Hf2W2CN2 [Imm2] by MACE-MPA-0 (machine-learned potential) -> V/N 12.3 Å^3/atom
Ti3NiPd2Ge3 [Amm2], +1.5% uniaxial strain along [100] by MACE-MPA-0 (machine-learned potential) -> V/N 15.2 Å^3/atom
cubic Ir$_{2}$Na [No. 227] by optB88-vdW -> V/N 17.3 Å^3/atom
rhombohedral AgAsBa$_{2}$ [No. 160] by WC -> V/N 37.6 Å^3/atom
SrLiSb [P-6m2] by GGA-PBEsol -> V/N 27.8 Å^3/atom; vs expt.: SrLiSb (Pnma): volume 27.29 Å³/atom (diffraction)
hexagonal Ga$_{3}$RhSi$_{2}$Y$_{3}$ [No. 189] by HSEsol -> V/N 18.5 Å^3/atom
NiAuIn2 [P-3m1] by PET-OMat-S (machine-learned potential) -> V/N 20.4 Å^3/atom
monoclinic Cd$_{5}$PbSe$_{6}$ [No. 12] by r2SCAN meta-GGA -> V/N 24.0 Å^3/atom
orthorhombic Ca$_{2}$In$_{4}$NiPt [No. 38] by r2SCAN meta-GGA -> V/N 22.0 Å^3/atom
monoclinic BaLaSTe [No. 12] by HSE06 hybrid DFT -> V/N 32.8 Å^3/atom
rhombohedral BrCa$_{2}$N [No. 160] by r2SCAN meta-GGA -> V/N 20.6 Å^3/atom
Mg2SiO4 [Fd-3m] by SevenNet-l3i5 (machine-learned potential) -> V/N 9.7 Å^3/atom; vs expt.: volume 9.36 Å³/atom (diffraction)
rhombohedral MoS$_{4}$Sn [No. 160] by rVV10 -> V/N 20.8 Å^3/atom
monoclinic F$_{2}$HIn [No. 12] by PET-MAD-S 1.6 (machine-learned potential) -> V/N 18.7 Å^3/atom
monoclinic Mo$_{2}$S$_{4}$Te$_{2}$W [No. 8], +1% uniaxial strain along [010] by PET-OMat-S+D3(BJ) (machine-learned potential) -> V/N 19.9 Å^3/atom
InGaB2P4 [Amm2] by GGA-PBEsol -> V/N 16.5 Å^3/atom
rhombohedral Ga$_{2}$In$_{2}$SSe$_{3}$ [No. 160] by rVV10 -> V/N 27.2 Å^3/atom
Zn2TiO4 [Fd-3m] by vdW-DF3-opt2 -> V/N 10.9 Å^3/atom; vs expt.: Zn2TiO4 (P4322): volume 10.81 Å³/atom (diffraction)
tetragonal B$_{4}$CO$_{4}$ [No. 82], at 2.5 GPa by PET-OMAD-S (machine-learned potential) -> V/N 6.6 Å^3/atom
rhombohedral S$_{2}$Zr [No. 166], +0.5% biaxial strain in the (0001) plane by r2SCAN+D3(BJ) -> V/N 23.1 Å^3/atom
tetragonal SiTi$_{2}$ [No. 129] by GGA-PBEsol -> V/N 15.3 Å^3/atom
tetragonal As$_{2}$CoRuSr [No. 119] by HSE12+SOC -> V/N 18.7 Å^3/atom
orthorhombic Ni$_{2}$W [No. 71], +1% biaxial strain in the (001) plane by r2SCAN+rVV10 -> V/N 12.2 Å^3/atom
monoclinic H$_{2}$Se$_{3}$TeY$_{2}$ [No. 6] by HSE06+D3 -> V/N 26.1 Å^3/atom